First-principles data

r²SCAN gives Ca4HoO(BO3)3 in Cm a total (electronic + ionic) dielectric constant of 10.2.
r²SCAN gives rhombohedral Al4C3 a total (electronic + ionic) dielectric constant of 15.9.
r2SCAN and r2SCAN+rVV10 gives SrCaMgBi2 in Cmc21 a total (electronic + ionic) dielectric constant of 18.2.
r²SCAN predicts that monoclinic NiP2 has a total (electronic + ionic) dielectric constant of 24.0.
r2SCAN and r2SCAN+rVV10 gives AlPS4 in P222 a total (electronic + ionic) dielectric constant of 4.9.
r²SCAN predicts that LiBiPd2O4 in P4/nmm has a total (electronic + ionic) dielectric constant of 14.7.
r²SCAN gives Pb4Zr3TiO12 in Pm a total (electronic + ionic) dielectric constant of 63.9. Measurements on PbZr0.75Ti0.25O3 (alloy) find a static permittivity of 380 (ceramic, doped with 1 mol% Nb2O5).
r2SCAN and r2SCAN+rVV10 gives AsS3Sc in Pnma a total (electronic + ionic) dielectric constant of 16.1.
PBEsol+U predicts that Bi2CuO4 in P4/ncc has a total (electronic + ionic) dielectric constant of 22.4. Measurements on it find a static permittivity of 18 (single crystal, in the basal plane, parallel-plate capacitance).
r2SCAN and HSE06 gives CuGdOSe in P4/nmm a total (electronic + ionic) dielectric constant of 18.6.
r²SCAN predicts that NaClO4·H2O in C2/c has a total (electronic + ionic) dielectric constant of 4.8.
r2SCAN and HSE06 predicts that CoNOZn in P4/nmm has a total (electronic + ionic) dielectric constant of 12.1.
r2SCAN and r2SCAN+rVV10 gives AsGePSi in P3m1 a total (electronic + ionic) dielectric constant of 10.5.
r2SCAN and r2SCAN+rVV10 gives Sb2Se5Sn in P1 a total (electronic + ionic) dielectric constant of 10.8.
r²SCAN gives ordered MgSe0.2S0.8 in I4/mmm a total (electronic + ionic) dielectric constant of 15.8.
PBEsol+U gives EuMg2Sb2 in P-3m1 a total (electronic + ionic) dielectric constant of 17.4.
r2SCAN and HSE06 gives PtAuF6 in P-1 a total (electronic + ionic) dielectric constant of 5.4.
r2SCAN and r2SCAN+rVV10 predicts that PdRb2Te2 in Immm has a total (electronic + ionic) dielectric constant of 9.4.
r2SCAN+U and HSE06 predicts that Cr2O4Sr in Pmmn has a total (electronic + ionic) dielectric constant of 9.6.
r²SCAN predicts that BeMgO4Zn2 in I-42m has a total (electronic + ionic) dielectric constant of 7.7.
r²SCAN gives BiGaO3 in Cm a total (electronic + ionic) dielectric constant of 35.8.
r²SCAN gives AlCa2InO5 in Cmc2_1 a total (electronic + ionic) dielectric constant of 14.2.
r²SCAN gives Bi2O2S3Sr2 in C2/m a total (electronic + ionic) dielectric constant of 50.7.
r2SCAN and HSE06 gives rutile-like C4MnN6 a total (electronic + ionic) dielectric constant of 4.7.
r²SCAN gives O11Tb2Te4 in C2/c a total (electronic + ionic) dielectric constant of 21.8.
r2SCAN and HSE06 predicts that CCl2Eu2N2 in C2/m has a total (electronic + ionic) dielectric constant of 7.5.
r2SCAN+U and HSE06 predicts that GeO6SnV in P4_2nm has a total (electronic + ionic) dielectric constant of 27.8.
r2SCAN and HSE06 gives Pd2AuF8 in C2/m a total (electronic + ionic) dielectric constant of 6.7.
r²SCAN predicts that CsVO2(SeO3) in P21 has a total (electronic + ionic) dielectric constant of 7.9.
r2SCAN and HSE06 predicts that CaRu2O6 in Pnma has a total (electronic + ionic) dielectric constant of 55.5.
r²SCAN gives Al2Fe3Si3 in P-1 a total (electronic + ionic) dielectric constant of 44.2.
r2SCAN and r2SCAN+rVV10 gives Si2TeSe3 in Cm a total (electronic + ionic) dielectric constant of 6.5.